Computed values

1. InFeO3 (P63/mmc): PET-OMat-S (machine-learned potential) mean atomic volume 12.3 Å³/atom; vs expt.: volume = 11.67 Å³/atom (296 K, diffraction)
2. CuCrTiS₄ (Imma), -0.5% (100) biaxial strain: r²SCAN longest Cu bond length in the first coordination shell 2.252 Å, strain perpendicular to the (100) plane 0.381 %
3. sodium lanthanum titanate (NaLaTi₂O₆) (I4̄2m), ε = -2.25% along [001], all other strain components zero: SevenNet-0 (machine-learned potential) total energy per atom referenced to zero strain 6.307 meV/atom, applied uniaxial stress (σ > 0 for tension) -7.896 GPa
4. In₂GaAlN₄ (P3m1), under biaxial strain of +1% in the (0001) plane, other dimensions fixed: GGA-PBE theoretical min. direct gap 0.498 eV
5. wurtzite cuprous iodide, ε = +1.6% along [0001], all other strain components zero: B3LYP theoretical min. direct gap 2.613 eV; vs expt.: unstrained CuI (F-43m): band gap = 2.95 eV (298 K)
6. Cd₂ZnSSe₂ (Cm), -2% (100) biaxial strain: r²SCAN longest S bond length in the first coordination shell 2.549 Å, strain perpendicular to the (100) plane 2.309 %
7. Pb₃Ge₁₃ (P3m1), under +1.5% shear between [11̄00] and [0001]: LAK density of states N(E) averaged over approximately EF ± 0.4 eV 0.128 states/eV per atom
8. Li₃RuC₄ (Immm): MACE-MPA-0 (machine-learned potential) (remark: doubtful: it relaxed to a cell whose proportions differ from the given one's by over 8%) ΔHf 0.18 eV atom⁻¹
9. CaHBr (P4/nmm): HSE06 theoretical VBM–CBM gap 5.05 eV
10. InGa₅N₆ (Cm): HSE06@PBE theoretical VBM–CBM gap 2.22 eV
11. Hf₂ZrSi₃N₈ (P1), -1% (010) biaxial strain: MACE-MPA-0+D3(BJ) (machine-learned potential) total energy per atom referenced to zero strain 2.233 meV/atom, direction-averaged in-plane stress σip (positive for tension) -3.184 GPa
12. tungsten disulphide (WS₂), two-dimensional (2D) nanosheet: LAK (remark: without LO-TO splitting) ω_max(Γ) 431 1/cm
13. HfSnSiGeO₈ (Cm): r²SCAN theoretical min. direct gap 3.357 eV
14. SrCa2CO (P3m1): SevenNet-l3i5 (machine-learned potential) (remark: without LO-TO splitting) ω_max(Γ) 341 1/cm
15. SnMgO₂, two-dimensional (2D) nanosheet: r²SCAN (remark: doubtful) electron affinity (EA) 0.89 eV
16. FeB-type titanium monosilicide (Pnma): GGA-PBE mean atomic volume 14.9 Å³/atom
17. PtCoGeSi (Pmc21), -4.5% uniaxial strain along [100], other dimensions held: GGA-PBE density of states N(E) averaged over approximately EF ± 0.2 eV 0.284 states/eV per atom, total energy per atom referenced to zero strain 20.02 meV/atom, applied uniaxial stress (σ > 0 for tension) -9.877 GPa
18. InSc₂N₃ (Immm), in the YSc₂N₃ lattice: GGA-PBEsol (remark: without LO-TO splitting) ω_max(Γ) 514 1/cm
19. BaFe₂Si₂O₈ (P3̄c1): r²SCAN maximum atom-resolved spin moment 4.080 μB
20. ordered Hf₀.₂₅Ti₀.₇₅O₂ (C2/m): r²SCAN mean atomic volume 10.9 Å³/atom
21. C54-titanium disilicide, +0.5% (001) biaxial strain: GGA-PBEsol density of states N(E) averaged over approximately EF ± 0.2 eV 0.373 states/eV per atom
22. zinc-blende HgSe (F-43m): GGA-PBEsol unit-cell edge length a 6.146 Å, crystal density 7.998 g cm⁻³, mean NN distance 2.661 Å; vs expt.: a = 6.084 Å (cubic), density = 8.239 g/cm³ (tiemannite, X-ray)
23. TaNbV2O10 (Pm), +0.5% biaxial strain in the (100) plane: GGA-PBE unit-cell edge length a 5.497 Å, b-axis lattice constant 3.470 Å, c lattice constant 11.93 Å, crystal density 3.910 g cm⁻³, mean NN distance 1.788 Å, shortest bond length from V to its first coordination sphere 1.640 Å
24. PbSn₃O₄ (Cm), under 1 GPa pressure: LDA mean atomic volume 16.6 Å³/atom
25. ordered In₀.₄Ga₀.₆As (C2): r2SCAN+SOC bulk modulus 66 GPa
26. CrSi2 (P6422): GGA-PBE mean atomic volume 11.9 Å³/atom; vs expt.: volume = 12.02 Å³/atom (diffraction)
27. Fe₂ZnHgSb₄ (P3̄m1): GGA-PBE net spin moment 0.28 μB per atom
28. YTaBr₇Cl (P1), +1.2% (100) biaxial strain: optB88-vdW (remark: doubtful) CBM effective mass 1.84 m_0
29. alpha-titanium (P6₃/mmc), uniaxially strained by +1.5% along [0001]: GGA-PBEsol (remark: without LO-TO splitting) ω_max(Γ) 180 1/cm
30. pyrite-type platinum dibismuthide: rev-vdW-DF2 theoretical VBM–CBM gap 0.00 eV; vs expt.: band gap = 0 eV (a metal, no gap)
31. ordered Sn₀.₅Ge₀.₂₅Si₀.₂₅ (Pmm2), -0.75% (001) biaxial strain: GGA-PBEsol density of states N(E) averaged over approximately EF ± 0.2 eV 0.064 states/eV per atom, total energy per atom referenced to zero strain 1.039 meV/atom, direction-averaged in-plane stress σip (positive for tension) -0.714 GPa
32. monoclinic Li₂MnO₃, under 12 GPa pressure: LDA+U theoretical VBM–CBM gap 2.86 eV; vs expt.: Li2MnO3 (C2/m) at ambient pressure: band gap = 2.17 eV (powder, diffuse reflectance)